DFT results

With PET-OMat-S+D3(BJ) (machine-learned potential), we obtain for monoclinic C10H2Cl2O2S2 (P21/c, no. 14) (at p = 4 GPa) an average volume per atom of 11.6 Å³/atom. In experiments on C10H2Cl2O2S2 (P21/c) at ambient pressure, the volume is 14.55 Å³/atom (100 K, diffraction).
With r²SCAN+rVV10, we obtain for triclinic SbPbF7 (P-1, no. 2) an average volume per atom of 13.5 Å³/atom.
With DFT (r2SCAN), we obtain for monoclinic Cu2HfSSe2 (C2/m, no. 12) (+1.2% axial strain in the [010] direction) an average volume per atom of 20.2 Å³/atom.
With PBEsol+DMFT, we obtain for orthorhombic LuMoFe (Imma, no. 74) a largest persistent d-electron local moment in the paramagnet of 0.739 Bohr magnetons, a largest unscreened (instantaneous) d-shell local moment of 1.966 Bohr magnetons and an effective mass enhancement of 1.715.
With r²SCAN+rVV10, we obtain for rhombohedral LaH2Cl (R-3m, no. 166) a computed lowest direct band-gap energy E_dir of 3.143 eV.
With DFT-PBEsol, we obtain for tetragonal Hf2Pt2Co2ZnGa (P-4m2, no. 115) (at p = 3 GPa) a density of states within about 0.2 eV of the Fermi energy of 0.650 states/eV per atom, a spin polarization P close to the Fermi level of -20.87 % and a highest spin moment of any atom of 0.929 Bohr magnetons.
With DFT (r2SCAN), we obtain for orthorhombic TaV2 (Cmmm, no. 65) (+1.6% axial strain in the [100] direction) an average volume per atom of 15.0 Å³/atom. When unstrained TaV2 (Fd-3m) is measured, the volume is 15.29 Å³/atom (diffraction).
Calculations on monoclinic ZnHgS2 (P21/m, no. 11) with r²SCAN+rVV10 yield a density of 5.906 g/cm3, a mean nearest-neighbor separation of 2.327 Å, an a-axis length of 6.066 Å, a b lattice parameter of 3.888 Å, a lattice parameter c of 7.872 Å and a conventional unit cell angle β of 90.94 deg.